According to PBE, a (11-20) slab of trigonal Zn3SSeTe in P3m1 (t_film = 4.1 Å) has a mean nearest-neighbour (NN) spacing of 2.373 Å, a film thickness t from the outermost nuclear positions of 2.924 Å and a minimum atomic pair distance r_min of 2.270 Å.
According to PBE, a neutral oxygen vacancy (next to 2 Sc) in tetragonal TaScBa2O6 in P4/mmm (30 atoms per supercell) has an average outward relaxation of the first-neighbor shell around the defect of 0.093 Å and a maximum atomic displacement in the host lattice of 0.191 Å.
At the LDA level, a (10-10) slab of hexagonal BiBaLi in P-62m (t_film = 7.3 Å) shows an electron affinity of 2.58 eV.
At the PBEsol level, a phosphorus substitutional on sulfur (site 2 of 3) in trigonal Cd6S5Se in P-3m1 (1 of 15 replaced) shows a lattice parameter a of 3.844 Å, a c of 18.92 Å, a mean dopant-site bond length (CN = 6) of 2.673 Å and a per-atom volume change ΔV/V_0 of -0.016 %.
According to PBEsol, a (100) slab of CaC2-type LuC2 (t_film = 8.8 Å) has an electron work function of 3.48 eV.
At the PBEsol level, a neutral hydrogen interstitial in orthorhombic TaLaO4 (24 atoms per supercell) shows a calculated largest energy gap near the Fermi level of 3.237 eV and a calculated energy separation between the highest filled and lowest empty states of 0.000 eV.
According to PBEsol, a (001) film of Nb (about 12 Å thick, with Mo for the outermost Nb) has a N(E) within ~0.2 eV of E_F of 1.484 states/eV per atom, a near-E_F spin polarization of 0.60 % and a highest spin moment of any atom of 0.183 μ_B.
According to r2SCAN, a neutral lithium vacancy (13-fold site) in rhombohedral Li2Si in R-3m (24-atom cell, Si-rich growth conditions) has a ΔE_f of 0.88 eV.
At the PBE level, tetragonal CdZnLi2P2 in P-4m2 (remark: doubtful) shows a relative permittivity ε_r (electronic contribution, averaged over directions) of 10.72.
Experiment gives CdBaSbF (P4/nmm) a volume of 25.53 Å³/atom (200 K, diffraction). At the PET-OMat-S+D3(BJ) (machine-learned potential) level, tetragonal CdBaSbF in P4/nmm shows an average volume per atom of 25.5 Å^3/atom.
According to PBEsol, a neutral oxygen vacancy (next to 2 Al, 1 Cu and 1 In) in monoclinic AlIn2Cu3O6 in C2/m (36-atom simulation cell, with respect to the elemental phases) has a ΔE_f of 4.07 eV.
At the rev-vdW-DF2 level, a sheet of GeSb2Se4 in R3m (1 layer) shows a mean nearest-neighbour (NN) spacing of 2.784 Å, a thickness between the outermost atoms of 10.53 Å and a lattice parameter a of 3.990 Å.